Calculated properties

Crystal; Symmetry; Case; Method; Remark; Result; expt.
1T-TiSe2; -; substitutional Sn on the Ti site, 1-in-9 replacement; optB88-vdW; -; density of states within about 0.4 eV of the Fermi level 0.362 states/eV per atom; -
orthorhombic ordered Sc0.5In0.5N; Pmn21; neutral antisite In on the Sc sublattice, 32-atom simulation cell; DFT (r2SCAN); -; "theoretical widest gap near the Fermi level 1.704 eV; theoretical gap between filled and empty levels 1.704 eV"; -
InScO3; R32; -; PW91; -; volume 12.7 Å³ per atom; -
monoclinic Ge6Si3C; Cm; -; PBE+D3(BJ); doubtful: it includes the strain energy of another functional's geometry; formation energy 0.22 eV per atom; -
rhombohedral SbNiO3; R3; neutral Sb vacancy (site 1 of 2), 40-atom cell, chemical potentials of the pure elements; RPBE; doubtful: it includes the strain energy of another functional's geometry; formation energy 1.63 eV; -
NiAl; -; (110) film, about 8 Å thick; DFT (PBE); -; density of states within about 0.2 eV of the Fermi level 0.532 states/eV per atom; -
delafossite CuInO2 (11-20); -; 6.7 Å thin film; hybrid DFT (HSE06); -; theoretical smallest direct gap 1.442 eV; -
monoclinic HfVS4 (hafnium vanadium sulfide); P2/m; 2D slab, number of layers: 2; PBE+D3(BJ); -; net magnetic moment 0.17 μB per atom; -
BiRuO3; R3c; Sn substituting for Bi, 1 in 6; DFT (PBEsol); -; substitution energy -0.38 eV; -
tetragonal ordered In0.2Ga0.8As (100); I-4; 9.1 Å thin film; DFT (LDA); doubtful: it includes the strain energy of another functional's geometry; surface energy 1.06 J/m²; -
tetragonal TiWO4 (titanium tungsten oxide); I-4m2; -; DFT (r2SCAN); -; density of states within about 0.2 eV of the Fermi level 0.306 states/eV per atom; -
hexagonal CsNiCl3 (cesium nickel chloride); P63/mmc; (11-20) facet, 14.2 Å thin film; vdW-DF2; -; electron affinity 4.69 eV; -
Ag; -; (0001) film, about 7 Å thick; r2SCAN+rVV10; -; work function 4.64 eV; -
trigonal ordered Ga0.5Al0.5As (11-20); P3m1; 4.0 Å thin film; WC; -; electron affinity 3.61 eV; -
monoclinic MgSiO3; C2/m; -; rigid-ion Morse (force field); -; "shear modulus (Hill average) 81.16 GPa; Young's modulus (Hill average) 205.1 GPa; Poisson's ratio (Hill average) 0.264; longitudinal speed of sound in a polycrystal 8.776 km/s; transverse speed of sound in a polycrystal 4.972 km/s; elastic Debye temperature 760.1 K"; "MgSiO3 (Pbca): Poisson's ratio = 0.215 (295 K, Voigt-Reuss-Hill average of measured elastic constants); MgSiO3 (enstatite, Pbca): Debye temperature = 719 K; MgSiO3 (orthorhombic perovskite, Pnma): shear modulus = 184 GPa; MgSiO3 (perovskite, Pnma): longitudinal speed of sound = 11.04 km/s (298 K, Brillouin scattering), transverse speed of sound = 6.49 km/s (298 K, ultrasonic); MgSiO3 (phase not stated): Young's modulus = 90 GPa (ceramic)"
rhombohedral ScAlIn2O6 (scandium aluminum indium oxide); R3; -; DFT (PBE); -; hole mass (harmonic mean over directions) 1.671 m_e; -
2H-TaS2; -; 2D slab, number of layers: 3; PBE+D3(BJ); -; cleavage energy 0.59 J/m²; -
monoclinic ordered InSb0.25As0.75; Cm; -; PET-MAD-S 1.6 (machine-learned potential); -; volume 29.9 Å³ per atom; -
monoclinic PtNiGeSi (010); P21/m; 5.3 Å thin film; PET-OMat-S (machine-learned potential); -; surface energy 1.31 J/m²; -
monoclinic ordered SnSi1.5Ge0.5C2; Cm; neutral antisite Ge on the C sublattice (site 3 of 4), 30-atom simulation cell; DFT (r2SCAN); -; density of states within about 0.4 eV of the Fermi level 0.092 states/eV per atom; -
tetragonal ZnF2 (110); -; 6.8 Å thin film; DFT (PBE); -; ionization potential 8.49 eV; -
monoclinic CrFeB8 (chromium iron boride); P2/m; (110) facet, 9.9 Å thin film; DFT (PBE); doubtful; density of states within about 0.2 eV of the Fermi level 0.278 states/eV per atom; -
hexagonal Ti6SeS5; P-6m2; substitutional Te on the S site (site 2 of 3), dopant: Te, 20%; DFT (PBEsol); -; "lattice constant a 3.293 Å; lattice constant c 19.91 Å; mean distance from the doped site to its 6 nearest neighbours 2.745 Å; change in volume per atom 6.487 %"; -
trigonal KAgBr2 (potassium silver bromide); P-3m1; -; PW91; -; mean electron effective mass 0.30 electron masses; -